Calculations on AuGa3 in Fm-3m with DFT (PBEsol) yield a cell volume per atom of 17 Å^3/atom. Calculations on Pb2BiVO6 in No. 123 (at 12 gigapascals) with DFT (PBEsol) (remark: not the ground state; doubtful) yield a Fermi-level density of states of 0.416 states/eV per atom. With DFT (PBE), we obtain for Al3GaN2As2 in No. 42 (shear strain of +4.5% between the [001] and [010] directions) an average nearest-neighbour interatomic distance of 2.101 Å, a distance from gallium to the closest atom in its first coordination shell of 2.151 Å and a distance from gallium to the furthest atom in its first coordination sphere of 2.396 Å. With PBE+U, we obtain for Mn2SiO5 in No. 36 a magnetic moment of 1.0 μB per atom. With r2SCAN+D4, we obtain for In2SeS in No. 156 a theoretical energy band gap of 0.9 eV. Calculations on InScO3 in No. 155 with DFT (PBEsol) yield an incompressibility of 171 GPa. With DFT (PBE), we obtain for ZrNb2TaSi8 in No. 21 a cell volume per atom of 15 Å^3/atom. Calculations on PtGe in No. 194 with DFT-LDA yield an E_form of -0.5 eV atom⁻¹. Experimentally, PtGe (Pnma) has a formation enthalpy of -91 kJ/mol, or -0.47 eV per atom (by direct synthesis calorimetry). With AM05, we obtain for TaCrC2 in R-3m (on the lattice of TaWC2) a Fermi-level density of states of 0.489 states/eV per atom, a mean Fermi speed of 4.296 10⁵ m/s, a spin polarization ratio near the Fermi energy of 31.91 % and a largest atomic spin magnetic moment of 1.958 μB. With WC, we obtain for ZrTiN2 in No. 123 (uniaxial [001] strain of +1%) an electronic density of states near the Fermi level (within about 0.2 eV) of 0.431 states/eV per atom. Calculations on In6Mn2PtO8 in No. 225 with PBE+U yield a cell volume per atom of 16 Å^3/atom. With DFT (PBE), we obtain for anatase HfO2 in I41/amd a theoretical energy band gap of 4.5 eV. As measured, HfO2 (monoclinic, P21/c) has a band gap of 5.7 eV. With DFT (PBE), we obtain for Pb2ZrTiO6 in Fm-3m a theoretical Eg^dir of 2.488 eV. Calculations on Al4TeSe2S in P3m1 with r2SCAN+D3(BJ) yield a theoretical Eg^dir of 1.884 eV. With DFT (PBEsol), we obtain for SiO2 in I41/amd a cell volume per atom of 9 Å^3/atom. As measured, SiO2 (P3221) has a volume of 12.56 Å³/atom (diffraction). Calculations on Cu3TaSe2S2 in No. 35 (+1% equibiaxial strain in (001)) with DFT (PBEsol) yield a theoretical Eg^dir of 2.088 eV. Calculations on HgZn3S4 in P3m1 with PET-OMat-S+D3(BJ) (machine-learned potential) yield an E_form of -0.7 eV atom⁻¹. With GFN1-xTB (tight binding), we obtain for Ti2NbMoS8 in No. 12 (+0.5% equibiaxial strain in (100)) an electronic density of states near the Fermi level (within about 0.4 eV) of 0.933 states/eV per atom. Calculations on anatase-type SnO2 in I41/amd (-3% biaxial strain in the (100) plane) with DFT (PBEsol) yield a static k value of 10. In the lab, unstrained SnO2 (cassiterite, P42/mnm) shows a static permittivity of 14 (natural mineral grains). With DFT (PBE), we obtain for Zn3S2Te in No. 119 a lowest zone-centre optic mode frequency (negative when imaginary) of 60.24 cm^-1. With DFT (PBEsol), we obtain for NaAg2PS4 in No. 121 a mass per unit volume of 3.800 g/cm³, an average nearest-neighbour interatomic distance of 2.268 Å, a lattice parameter a of 6.084 Å, a unit cell dimension c of 9.395 Å and a Na-site bond length averaged over the 8 nearest neighbours of 3.342 Å. Calculations on 2H-WSe2 in P63/mmc (+0.8% uniaxial strain along [1-100]) with GW (G₀W₀@PBE) yield a theoretical Eg^dir of 1.948 eV. In the lab, unstrained WSe2 (P63/mmc) shows a smallest direct gap of 1.62 eV (300 K, piezoreflectance). With DFT (PBEsol), we obtain for SiGe5P8 in No. 6 an E_form of 0.2 eV atom⁻¹. With DFT (PBEsol), we obtain for MnS in No. 36 (uniaxial [001] strain of +0.5%) a theoretical energy band gap of 1.1 eV.